DFT results

GeP4Rb4Se12 in Pca21; BEEF-vdW; formation energy from the elements -0.57 eV atom⁻¹
HoNiSb in F-43m; MS2; a-axis length 6.239 angstrom; vs experiment: a = 6.29 Å (diffraction)
BrCsI2Pb in Pnma; revPBE; formation energy from the elements -1.14 eV atom⁻¹
vacancy-ordered double perovskite cesium tellurium bromide, on the r2SCAN+rVV10 structure; HISS; calculated band gap Eg 2.71 eV; vs experiment: optical gap = 2.68 eV (powder, UV-visible absorption)
Zn2MoO4(SeO3) in P21, on the r2SCAN structure; G₀W₀@r²SCAN, plus r²SCAN's shift by spin-orbit coupling; calculated band gap Eg 6.25 eV
lanthanum sulfide in Pnma; BEEF-vdW; longitudinal elastic wave velocity 4.74 km/s; transverse sound velocity 2.53 km/s; Debye temperature θD 285 K; vs experiment: Debye temperature = 317 K (α)
silver chromate in Pnma; r2SCAN; a-axis length 10.025 angstrom; b-axis lattice constant 6.945 angstrom; cell length c 5.507 angstrom; vs experiment: a = 10.063, b = 7.029, c = 5.54 Å (diffraction, on the paper's own axes)
tetrapotassium hexaniobate in Pna21; r²SCAN+rVV10; volume per atom 15.3 Å³/atom; vs experiment: volume = 15.55 Å³/atom (diffraction)
cesium antimony iodide in P-3m1, on the r2SCAN+rVV10 structure; G₀W₀@r²SCAN, plus r²SCAN's shift by spin-orbit coupling; calculated smallest direct gap 2.26 eV
A15 GaMo3; PBE+D3; a-axis length 4.914 angstrom; vs experiment: a = 4.938 Å (45 K, diffraction)
Fe2GaMn in Fm-3m; BLYP (remark: in its own antiferromagnetic order); magnetic moment 0.00 μ_B/atom
rubidium metaborate in R-3c; revPBE; volume per atom 18.4 Å³/atom; vs experiment: volume = 16.12 Å³/atom (293 K, diffraction)
barringerite (diiron phosphide); B3LYP (remark: in its own antiferromagnetic order); magnetic moment 0.00 μ_B/atom; vs experiment: saturation moment per atom = 0.9567 μB (hexagonal Fe2P type, magnetisation)
CsYHgSe3 in Cmcm; r²SCAN0; a-axis length 4.263 angstrom; b-axis lattice constant 16.101 angstrom; cell length c 11.096 angstrom; vs experiment: a = 4.223, b = 15.839, c = 10.997 Å (153 K, diffraction, on the paper's own axes)
B2 CoTi; AM05; a-axis length 2.931 angstrom; vs experiment: a = 2.995 Å (CsCl type)
hexagonal lanthanum oxysulfide; vdW-DF2; a-axis length 4.141 angstrom; cell length c 7.126 angstrom; vs experiment: a = 4.051, c = 6.943 Å (A-type rare earth oxide)
Ti2AlN in P63/mmc; AM05; formation energy from the elements -1.24 eV atom⁻¹
NaInO2 in R-3m; vdW-DF3-opt2; formation energy from the elements -1.80 eV atom⁻¹
hexagonal tantalum diboride; rVV10; longitudinal elastic wave velocity 6.80 km/s; transverse sound velocity 3.99 km/s; Debye temperature θD 623 K; vs experiment: Debye temperature = 545 K
half-Heusler NiSbY; PBE+D3; a-axis length 6.283 angstrom; vs experiment: a = 6.312 Å (diffraction)
CdSc2S4 in Fd-3m, on the r2SCAN structure; r²SCAN with independent particles and HSE06's gap, where absorption reaches 1 per μm; calculated optical gap E_opt 2.16 eV; vs experiment: band gap = 2.3 eV (spinel)
rock-salt RbCl in Fm-3m, on the r2SCAN+rVV10 structure; AFQMC, under hydrostatic pressure (remark: in a supercell of 8 atoms, carried to the infinite crystal by the RPA); bulk modulus K 16 GPa; vs experiment: bulk modulus = 16 GPa (polycrystal, 298 K)
potassium niobate in Pm-3m; BLYP; volume per atom 13.4 Å³/atom; vs experiment: KNbO3 (P4mm): volume = 12.98 Å³/atom (diffraction)
Heusler Pd2TiSn in Fm-3m; vdW-DF-cx; volume per atom 16.3 Å³/atom